With rigid-ion Morse (force field), we obtain for cubic SrTiO3 (Pm-3m) (-2.4% uniaxial strain along [111]) an atomic volume of 11.9 Å3/atom. Measurements on unstrained SrTiO3 (Pm-3m) find a volume of 11.91 Å³/atom (diffraction).
Calculations on monoclinic Ni₃PtGeSi₃ (Pm) (+3% biaxial strain in the (010) plane) with PET-MAD-S 1.6 (machine-learned potential) yield an atomic volume of 13.3 Å3/atom.
With MACE-MPA-0 (machine-learned potential), we obtain for corundum-type indium oxide an atomic volume of 13.2 Å3/atom. When it is measured, the volume is 12.61 Å³/atom (diffraction).
With PBE+D3(BJ), we obtain for orthorhombic In₂W₂PGe (Amm2) an atomic volume of 19.0 Å3/atom.
With r2SCAN meta-GGA, we obtain for orthorhombic Pb₃Si₅ (Pmm2) (-0.5% uniaxial strain along [100]) an atomic volume of 26.8 Å3/atom.
Calculations on NbSiC2 (P3m1) with DFT (PBE) yield an atomic volume of 12.4 Å3/atom.
With DFT-LDA, we obtain for rhombohedral Mg₂SSe (R3m) an atomic volume of 24.1 Å3/atom.
With PET-OMat-S (machine-learned potential), we obtain for monoclinic PbSi₂ (C2/m) an atomic volume of 26.4 Å3/atom.
With PBE+D3(BJ), we obtain for NbMoSSe3 (P3m1) an atomic volume of 19.7 Å3/atom.
With DFT (PBE), we obtain for GaAl4Sb5 (Cm) (+2.4% biaxial strain in the (100) plane) an atomic volume of 31.2 Å3/atom.
With vdW-DF, we obtain for TiVO4 (Pmn21) an atomic volume of 10.7 Å3/atom.
With PBE+D3(BJ), we obtain for alpha-mercuric iodide (+2.4% biaxial strain in the (001) plane) an atomic volume of 40.5 Å3/atom. Experiment gives unstrained HgI2 (P42/nmc) a volume of 39.46 Å³/atom (diffraction).
Calculations on rhombohedral SnPb (R3̄m) with r2SCAN meta-GGA yield an atomic volume of 29.4 Å3/atom.
Calculations on monoclinic WTiHfSi₆ (P2) with r2SCAN meta-GGA yield an atomic volume of 14.4 Å3/atom.
With MACE-MPA-0 (machine-learned potential), we obtain for tetragonal Al₄CuIr (P4/mmm) an atomic volume of 16.7 Å3/atom.
Calculations on Al5PAs4 (I-4) (-1.5% biaxial strain in the (001) plane) with DFT (PBEsol) yield an atomic volume of 22.1 Å3/atom.
Calculations on BiInO3 (R-3) with DFT (PBEsol) yield an atomic volume of 14.4 Å3/atom. In the lab, BiInO3 (Pna21) shows a volume of 13.99 Å³/atom (diffraction).
With DFT (PBE), we obtain for PdNi6Cu2Sn3 (P-3m1) (at 4.5 GPa) an atomic volume of 13.3 Å3/atom.
Calculations on tetragonal BiInPd₄Y₄ (P4/m) with DFT (PBE) yield an atomic volume of 22.8 Å3/atom.
Calculations on LiNbS3 (P4mm) with DFT (PBEsol) yield an atomic volume of 24.1 Å3/atom.
With r2SCAN meta-GGA, we obtain for monoclinic Ni₃IrTi₄Si₄ (Pm) an atomic volume of 13.4 Å3/atom.
With DFT (PBEsol), we obtain for monoclinic titanium orthosilicate (TiSiO₄) (P2) (+0.75% uniaxial strain along [010]) an atomic volume of 15.9 Å3/atom.
With DFT-LDA, we obtain for hexagonal palladium monosilicide (PdSi) (P6₃/mmc) an atomic volume of 15.1 Å3/atom. In the lab, PdSi (Pnma) shows a volume of 14.51 Å³/atom (diffraction).
With PET-MAD-S 1.6 (machine-learned potential), we obtain for monoclinic AlGaSb₂ (Cm) an atomic volume of 29.2 Å3/atom.